DFT results

compound	space group	system	lab value	method	remark	calculated band-gap energy [eV]
MgTe	R-3m	+1% axial strain in the [11-20] direction	unstrained MgTe (F-43m): band gap 3.5 eV (quoted in the Experimental column of Table 1)	TASK	-	3.58
BiN2F5	Immm	on the lattice of SbN2F5	-	r2SCAN	-	3.21
GaHf2N	P6_3/mmc	+1.5% axial strain in the [1-100] direction	-	GAM	-	0.00
SrTe	P6_3/mmc	-1.2% axial strain in the [11-20] direction	unstrained SrTe (Fm-3m): smallest direct gap 3.6 eV (optical spectroscopy)	evGW0@r²SCAN	-	3.21
Pd2Ta	Immm	biaxial ε∥ = -2.25%, (100) plane	-	PBEsol	-	0.00
CaPdGa2Si	Imm2	-	-	HSE06	-	0.00
Ga2NSb	Pmc2_1	+2.4% strain along the [100] axis, no transverse cell relaxation	-	HISS	-	0.00
CdZnSeTe	P3m1	-1.5% biaxial strain in the (0001) plane	-	PBEsol	doubtful: the gap is so narrow that the bands may be crossed or inverted	0.09
MoV2Te6	C2/m	-	-	HSE06+D3(BJ)	-	0.00
Cu2AgLi2	I4/mmm	-	-	HSE06	-	0.00
ZnAl3Ca	I4mm	lattice fixed to that of CaMg3Zn	-	r2SCAN	-	0.00
hexagonal perovskite MgCsCl3	-	-	band gap 8.5 eV	DD-r²SCANH	-	8.64
GeSiCSn	Cc	5 GPa	-	B3PW91	-	0.91
antimonselite (Sb2Se3)	-	biaxial ε∥ = -3%, (100) plane	unstrained Sb2Se3 (orthorhombic, Pnma): band gap 1.2 eV	RS-DDH	-	1.05
beta-CuCNS	P6_3mc	biaxial ε∥ = -0.5%, (10-10) plane	unstrained CuCNS (P63mc): band gap 3.6 eV	LDA	-	1.93
ordered PbS0.5Se0.25Te0.25	P4mm	-	-	LAK	-	1.08
In4CuAu	P4/mmm	+1% (110) biaxial strain, out-of-plane dimension fixed	-	HSE06	-	0.00
In2AlP2As	Cm	-	-	PBE0	-	2.33
ordered Cs0.25Rb0.75HSe	P1	-2% axial strain in the [100] direction	-	r2SCAN	-	3.15
BSe	R-3m	-	-	GW (G₀W₀@r²SCAN)	doubtful: the cell may not be fully relaxed	2.85
VSrAsO6	P312	-	-	HSE06	-	3.18
HfZrGe2O8	I-4m2	+3% biaxial strain in the (100) plane, other dimensions held	-	ωB97X	-	10.92
Al3Ti4	P6/mmm	+4.5% shear deformation between [1-100] and [0001]	-	WC	-	0.00
CsH2N	Cm	-	-	HSE06	-	3.06
SO2	P21	at 3 GPa	-	DD-r²SCANH	-	5.77
Al2GaBP4	Amm2	-	-	r2SCAN	-	1.17
BiSr2SbO6	R-3	8 GPa	-	DD-RSH-CAM	-	4.31
ordered Zr0.75Ti0.25O2	P-43m	biaxial ε∥ = +1.6%, (001) plane	-	HSEsol	-	4.99
NbS2	P42/mnm	at 2.5 GPa	NbS2 (phase not stated) at ambient pressure: band gap 0 eV (a metal, no gap)	HSE06	-	0.00
K2PbHgCl6	R3	-	-	HSE06	-	2.81
WMoRhRu	Pmmm	-	-	r2SCAN	-	0.00
Al5PN2Sb2	Imm2	-	-	TPSS	-	0.00